Simulation summary

Compound	Symmetry	Case	experimental value	Functional	Result
Th2Mo3Si4	P21/c	-	-	DFT (r2SCAN)	density 8.85 g/cm³; cohesive energy 5.79 eV/atom; states at Fermi level 0.592 per eV per atom
NaV2O4	Pnma	-	NaV2O4 (C2/c): volume 11.58 Å³/atom (293 K, diffraction)	r2SCAN+U	volume 10.1 Å³ per atom
MnCrGeO6	P42nm	double counting: following, kelvin: 600	-	PBEsol+DMFT at 600 K	magnetic ions' share of the states at the poorer edge of that gap 68 %
Pt4La3Ge4	No. 71	-	-	DFT (r2SCAN)	formation energy -1.09 eV per atom
Ni2ZnF9	No. 1	-	-	r2SCAN+U	largest atomic moment 0.93 μB; magnetisation 0.09 T; lead of parallel spins over the best other order 3 meV per magnetic atom
SiCH5Cl	Cmc21	-	-	r2SCAN+D4	magnetic moment 0.00 μB per atom
Cs5Co2O7	Cmce	-	-	hybrid DFT (HSE06)	calculated band gap 2.80 eV
AlNi2Si	No. 139	-	-	DFT-PBE	volume 11.5 Å³ per atom
Cu2ThP2	No. 164	-	-	DFT-PBE	magnetic moment 0.00 μB per atom
Mn3Ru3BAs2	P-6	-	-	DFT (r2SCAN)	formation energy -0.29 eV per atom
Zr2BaO5	No. 12	-	-	DFT (r2SCAN)	density 5.44 g/cm³; energy above competing phases 88 meV/atom; cohesive energy 7.02 eV/atom
TiNaSe2	No. 166	-	-	r2SCAN+rVV10	density 4.55 g/cm³; energy above competing phases -44 meV/atom; cohesive energy 4.26 eV/atom; states at Fermi level 0.27 per eV per atom
cubic germanium telluride	No. 225	-	-	hybrid DFT (HSE06)	calculated least direct gap 0.43 eV
Ni4CoCa	No. 191	-	-	DFT (r2SCAN)	formation energy -0.04 eV per atom
ZnIr2Se4	Fd-3m	-	-	DFT (r2SCAN)	bulk modulus 101 GPa
CdLu2S4 thiospinel	-	-	-	r2SCAN+rVV10	magnetic moment 0.00 μB per atom
InNbO4	Pnc2	-	-	r2SCAN+U	formation energy -2.58 eV per atom
Be2Os2U	No. 139	-	-	DFT (r2SCAN)	largest atomic moment 1.66 μB; magnetisation 0.25 T; size of the spin polarisation at Fermi level 45 %; lead of parallel spins over the best other order 17.1 meV per magnetic atom
BiGdRa2O6	No. 123	-	-	DFT (r2SCAN)	formation energy -2.48 eV per atom
1T-MnLi2O2	-	-	-	r2SCAN+rVV10	calculated least direct gap 2.94 eV
KFeCl4	P1	-	-	r2SCAN+U+rVV10	density 2.35 g/cm³
NaBF4 (sodium tetrafluoroborate)	No. 9	-	NaBF4 (Cmcm): volume 12.11 Å³/atom (diffraction)	DFT-PBE	volume 22.3 Å³ per atom
Sc4OsBrCl3	P-1	-	-	HSEsol	volume 21.9 Å³ per atom
NaYS2 (sodium yttrium sulfide)	No. 166	-	-	DFT (r2SCAN)	density 3.23 g/cm³; energy above competing phases -163 meV/atom; cohesive energy 4.92 eV/atom
LiH5TeO6	P1	-	-	r2SCAN+rVV10	density 3.51 g/cm³; cohesive energy 3.75 eV/atom
Co15Mo2Y2	No. 166	-	-	DFT (r2SCAN)	magnetic moment 1.25 μB per atom
InPa2C	No. 194	-	-	DFT (r2SCAN)	formation energy -0.34 eV per atom
OsO2F	No. 19	-	-	r2SCAN+rVV10	calculated least direct gap 0.39 eV
Ta2EuRbO7	No. 123	-	-	DFT (r2SCAN)	density 7.11 g/cm³; energy above competing phases 54 meV/atom; cohesive energy 6.54 eV/atom; states at Fermi level 0.16 per eV per atom
NiSeO4 (nickel selenate)	No. 63	-	density 4.808 g/cm³ (NiSO4 type, 298 K, X-ray density, X-ray powder diffraction)	DFT (r2SCAN)	density 4.82 g/cm³; energy above competing phases -47 meV/atom; cohesive energy 3.97 eV/atom
YAlB4	Cmmm	compare: mixture	-	DFT (LDA)	volume in LDA 9.77 Å³ per atom; formation energy in LDA -0.545 eV per atom
lautite (CuAsS)	-	-	CuAsS (lautite, Pna21): density 4.9 g/cm³ (measured)	HSEsol	calculated least direct gap 0.83 eV; density 4.98 g/cm³; energy above competing phases -41 meV/atom